Computed values

We ran PBE on IrPt2 (space group Immm) and found that its mass per unit volume is 21.16 g/cm^3, its average nearest-neighbour interatomic distance is 2.757 angstrom, its unit-cell parameter a is 2.801 angstrom, its lattice parameter b is 3.916 angstrom, its lattice constant c is 8.335 angstrom and its mean distance d_avg of the 12 nearest atoms from the Ir site is 2.780 angstrom. We ran MS2 on AlYO3 (space group P3m1) and found that its electron effective mass is 0.38 m₀. When Pt4SiGe3 (space group I4mm) (on the lattice of Ni4SiGe3) is calculated with r2SCAN, the calculated VBM–CBM gap is 0.00 eV. We ran SCAN on PbSiSb2 (space group R3m) (at 4 GPa) and found that its mean Fermi velocity ⟨v_F⟩ is 9.252 10⁵ m/s. When In3GaAl2P6 (space group P3m1) (+2.25% shear strain between [11-20] and [0001]) is calculated with PET-OMat-S+D3(BJ) (machine-learned potential), the strain energy is 1.253 meV/atom and the τ_shear is 0.756 GPa. When a sheet of HfSnZr2Te8 is calculated with PBE, the heat of formation is -0.64 eV/atom. We ran MACE-MPA-0 (machine-learned potential) on Y2CoAgBi2 (space group R3m) (-1% biaxial strain in the (0001) plane) and found that its strain energy is 1.762 meV/atom and its mean in-plane stress σ_∥ (positive = tensile) is -1.161 GPa. When L12 Ni3Fe (space group Pm-3m) is calculated with LDA, the net spin moment is 1.15 μ_B/atom. In the lab, it shows a saturation moment per atom of 1.22 μB (single crystal, 300 K, atomically ordered, volume magnetization). When LaTiNO2 (space group Pmma) (at 15 GPa) is calculated with PBE, the calculated direct band gap is 0.734 eV. We ran PET-OMat-S (machine-learned potential) on LaCu3Sn2 (space group P6/mmm) and found that its heat of formation is -0.16 eV/atom. We ran PET-MAD-S 1.6+D3(BJ) (machine-learned potential) on HgZn3Se2Te2 (space group Pmm2) (+0.5% uniaxial strain along [100]) and found that its strain energy is 0.131 meV/atom and its longitudinal stress in uniaxial tension (+) or compression (−) is 0.310 GPa. We ran PBEsol on Ge2HfN4 (space group Pm) and found that its atomic volume is 13.7 A^3/atom. When SiO2 (space group Cc) is calculated with r2SCAN (remark: doubtful), the harmonic average of the effective mass of holes over crystal directions is 2.490 m₀. We ran PBEsol on Nowotny–Juza LiZnP (-1% biaxial strain in the (001) plane) and found that its electron effective mass is 0.31 m₀. We ran PBEsol on RbAgO (space group I4/mmm) (-1.5% biaxial strain in the (100) plane) and found that its atomic volume is 23.4 A^3/atom. As measured, unstrained RbAgO (I4/mmm) has a volume of 23.74 Å³/atom (diffraction). We ran r2SCAN on CoRu3GeSi3 (space group Pm) and found that its net spin moment is 0.10 μ_B/atom. When Ni2AlAs (space group Pmn21) is calculated with PET-OMAD-S (machine-learned potential), the atomic volume is 13.0 A^3/atom. When Mg4PbP2As2 (space group P4/mmm) is calculated with r2SCAN+D3(BJ), the density of states within about 0.2 eV of the Fermi energy is 0.628 states/eV per atom. When HfWO4 (space group P4/mmm) (-1.5% uniaxial strain along [001]) is calculated with PBEsol, the density of states within about 0.2 eV of the Fermi energy is 0.612 states/eV per atom, the strain energy is 3.863 meV/atom and the longitudinal stress in uniaxial tension (+) or compression (−) is -8.067 GPa. We ran PBEsol on WSiO4 (space group F-43m) and found that its mass per unit volume is 3.435 g/cm^3, its average nearest-neighbour interatomic distance is 1.667 angstrom, its unit-cell parameter a is 8.111 angstrom and its mean distance d_avg of the 4 nearest atoms from the W site is 1.890 angstrom. We ran r2SCAN on InPS4 (space group I-4) (-1.5% biaxial strain in the (100) plane) and found that its atomic volume is 24.5 A^3/atom. Experimentally, unstrained InPS4 (I-4) has a volume of 23.87 Å³/atom (diffraction). When face-centered cubic Ag is calculated with PBEsol, the v_t (polycrystal) is 1.808 km s⁻¹ and the θ_D from elastic constants is 237.5 K. Measurements on Ag (Fm-3m) find a transverse speed of sound of 1.66 km/s (polycrystal) and a Debye temperature of 225 K (fcc, bulk value). When PSe2F (space group Amm2) is calculated with PET-MAD-S 1.6 (machine-learned potential) (remark: without LO-TO splitting), the highest-frequency Γ mode without LO–TO splitting is 825 1/cm. When ScInSi2O7 (space group C2) is calculated with LDA, the harmonic average of the effective mass of holes over crystal directions is 2.250 m₀.